hexagonal TaPI (P-6m2, #187) by r2SCAN+D3(BJ) => DOS within ~0.4 eV of E_F 0.543 states/eV per atom
tetragonal BaSrHf2O6 (I-42m, #121) by MACE-MPA-0 (machine-learned potential) (remark: without LO-TO splitting) => maximum zone-center phonon frequency (no LO-TO splitting) 769 cm⁻¹
B2 IrAl (Pm-3m), at 8 GPa by PBE => DOS within ~0.2 eV of E_F 0.230 states/eV per atom, Fermi velocity averaged over the Fermi surface 3.967 10⁵ m/s
fluorite CdF2, +1.6% biaxial strain in the (111) plane by HSE06@PBE => calculated direct gap E_g,dir 5.383 eV [lab value: unstrained CdF2 (Fm-3m): smallest direct gap 8.7 eV]
monoclinic Ni5Ge3 (C2/c, #15) by PET-OMAD-S (machine-learned potential) => V/N 12.0 Å3/atom
monoclinic Pb7SSe3Te3 (Cm, #8), +4.5% shear strain between [100] and [010] by LDA (remark: doubtful: the cells may differ in a second way, such as a distortion that only some of them made, so their differences needn't come from the stated change) => energy relative to the unstrained structure 0.985 meV per atom, shearing stress (τ) 0.633 GPa
h-ScN (P63/mmc) by r²SCAN => V/N 13.5 Å3/atom [lab value: ScN (Fm-3m): volume 10.94 Å³/atom (diffraction)]
rhombohedral AlBP2 (R3m, #160) by PBE+D3(BJ) (remark: doubtful: it includes the strain energy of another functional's geometry) => formation energy per atom -0.22 eV per atom
orthorhombic RuB2 by r²SCAN => theoretical density 7.564 g/cm³, average distance from each atom to its closest neighbor 1.933 Å, cell parameter a 2.870 Å, lattice parameter b 4.647 Å, c-axis length 4.040 Å, mean distance between the ruthenium site and the 8 closest atoms 2.200 Å [lab value: density 7.567 g/cm³ (X-ray), a = 2.865, b = 4.645, c = 4.045 Å (diffraction, on the paper's own axes)]
tetragonal Hf2W3N5 (I4/mmm, #139) by MACE-MPA-0 (machine-learned potential) => polycrystalline shear modulus in the Voigt-Reuss-Hill approximation 79.45 GPa, isotropic Young's modulus in the Voigt–Reuss–Hill (VRH) scheme 218.8 GPa, elastic modulus C11 485.5 GPa, elastic modulus C12 321.0 GPa, elastic modulus C13 178.9 GPa, elastic modulus C33 401.6 GPa
Ta2O5 (Pmm2), +4.5% shear strain between [100] and [001] by SevenNet-0 (machine-learned potential) (remark: doubtful) => energy relative to the unstrained structure 5.341 meV per atom, shearing stress (τ) 3.062 GPa
monoclinic Sc4AlGaN6 (C2/m, #12), +0.8% biaxial strain in the (001) plane by PBEsol => conduction-band effective mass 0.34 m0
AlAs by GW (G₀W₀@LDA) => calculated bandgap energy 1.93 eV [lab value: band gap 2.15 eV (zincblende, 300 K, indirect)]
TiTaRuAl (P4mm) by PET-OMat-S (machine-learned potential) (remark: without LO-TO splitting) => maximum zone-center phonon frequency (no LO-TO splitting) 295 cm⁻¹
hexagonal Lu2AlAs3 (P-6m2, #187) by PBEsol => formation energy per atom -0.90 eV per atom
rhombohedral PbBi2ZrO6 (R3, #146), R3 order with 20% unlike pairs by PBE (remark: doubtful: it includes the strain energy of another functional's geometry) => E − E(R3 order, 100% unlike pairs) 13.93 meV per atom
tetragonal Ge2SiN4 (I-42d, #122) by PBE (remark: doubtful) => hole effective mass (harmonic mean over directions) 1.513 m0
trigonal GaAl2PAs2 (P3m1, #156), +0.75% biaxial strain in the (0001) plane by PBE (remark: without LO-TO splitting) => maximum zone-center phonon frequency (no LO-TO splitting) 417 cm⁻¹
HgBe3S2Se2 (Pmm2) by PET-MAD-S 1.6+D3(BJ) (machine-learned potential) => V/N 18.0 Å3/atom
SnWO5 (Cc), at 6 GPa by PBEsol (remark: doubtful) => hole effective mass (harmonic mean over directions) 5.440 m0
hexagonal PbSiN2 (P-6m2, #187) by PBEsol => DOS within ~0.2 eV of E_F 0.594 states/eV per atom, Fermi velocity averaged over the Fermi surface 4.451 10⁵ m/s
CsCl-type NiAl, +0.75% biaxial strain in the (111) plane by PBEsol => calculated bandgap energy 0.00 eV [lab value: unstrained NiAl (CsCl structure, Pm-3m): band gap 0 eV (metallic, no gap)]
trigonal MoSiC2 (P3m1, #156) by PBE => elastic modulus C33 440.2 GPa, elastic modulus C44 76.80 GPa, Poisson's ratio (Voigt–Reuss–Hill average) 0.293, aggregate compressional wave velocity V_P 8.143 km/s, transverse elastic wave velocity in the polycrystal 4.403 km/s, θ_D from the mean sound velocity 643.8 K
w-BN (P63mc), +1.5% uniaxial strain along [0001] by PBEsol => frequency of the lowest Γ-point optical mode (negative values denote imaginary frequencies) 466.7 cm⁻¹, mean electronic dielectric constant ε_∞ 4.659 [lab value: unstrained BN (F-43m): electronic permittivity 4.5]